Calculated properties

Cd5HgS5Se [Pm] was studied in r²SCAN, where its density equals 5.306 g/cm³, its mean distance to the nearest neighbour equals 2.559 Å, its lattice constant a equals 7.262 Å, its lattice constant b equals 4.200 Å, its lattice constant c equals 20.70 Å and its β of the conventional cell equals 96.70 °. Neutral interstitial mercury (Hg_i) in barium mercury tin sulfide BaHgSnS4 [Ama2] (28-atom simulation cell) was studied in r²SCAN (remark: doubtful: the cells may differ in a second way, such as a distortion that only some of them made, so their differences needn't come from the stated change), where its largest shift of a host atom equals 0.646 Å. The (1 0 0) surface plane of PdAu4Ag3 intermetallic [I4/mmm] (6.1 Å thick) was studied in HSE06, where its density of states within about 0.2 eV of the Fermi level equals 0.238 states/eV per atom. The (001) surface of Ti2Sn [I4/mmm] (13.5 Å film) was studied in r²SCAN, where its calculated band gap equals 0.00 eV. Within BEEF-vdW, the (11-20) surface plane of ordered Mg0.2Cd0.8Se0.4Te0.6 [R3m] (8.9 Å thick) is found to have an electron affinity of 4.27 eV. The (1 1 0) surface plane of Ba5Zn4Ga intermetallic [P4/mmm] (5.6 Å thick) was studied in r²SCAN, where its work function equals 2.36 eV. diniobium pentoxide [Pmmn] was studied in HSE06+D3, where its volume equals 13.7 Å³/atom. As measured, Nb2O5 (C2/c) has a volume of 11.91 Å³/atom (diffraction). A (100)-oriented film of nickel hafnium arsenide NiHfAs2 (thickness ≈ 10 Å, indices referred to the ordered cell) was studied in r²SCAN, where its density of states within about 0.2 eV of the Fermi level equals 0.649 states/eV per atom.